Simulation summary

## BaMg2N2 in P-3m1
an optimally tuned hybrid (PBE-based) results
tuned share of exact exchange at short range: 18.4 %
spread of the Wannier function that it's tuned on: 2.03 Å²

## cubic antiperovskite AuRb3O
the Wannier-Mott model (on r2SCAN's masses and permittivity) results
radius of the exciton by the Wannier-Mott model: 9.6 Å
binding energy of the exciton by the Wannier-Mott model: 0.157 eV

## Be3Pt2Dy in P6/mmm
r2SCAN meta-GGA results
shear modulus: 64 GPa
Young's modulus: 168 GPa

## InScAg2S4 in R-3m
r2SCAN+rVV10 results
density: 5.40 g/cm³
energy above competing phases: 12 meV/atom
cohesive energy: 4.17 eV/atom

## Zn3La4As8 in P-42m, wavelength: 633, thickness: 10
r2SCAN+rVV10, from the optical spectrum results
plasma energy of the free electrons: 4.52 eV

## K2NbO4H in Pc
r2SCAN meta-GGA results
volume: 14 Å³/atom

## AgC2O2 in C2/m
HSE06, on the structure from r2SCAN results
electronic permittivity in HSE06: 3.81

## GaCaSi in P-6m2
r2SCAN meta-GGA results
share of sunlight that a flat surface absorbs: 54 %
plasmonic quality −ε1/ε2 at 532 nm: 0.00
reflectance at 532 nm: 39 %
transmittance of daylight through a film 10 nm thick: 43 %

## V6Si5 in Ibam
r2SCAN meta-GGA results
net moment: 0.1 μB/atom

## AlZn4Ca in Cmmm
r2SCAN meta-GGA results
volume: 17 Å³/atom

## Mo5Ge3 in I4/mcm
DFT (PBE) results
energy of formation: -0.1 eV/atom

## BaC4O4 in I41/a
r2SCAN meta-GGA results
volume: 13 Å³/atom
lab value: BaC4O4 (I4/mcm): volume = 13.94 Å³/atom (diffraction)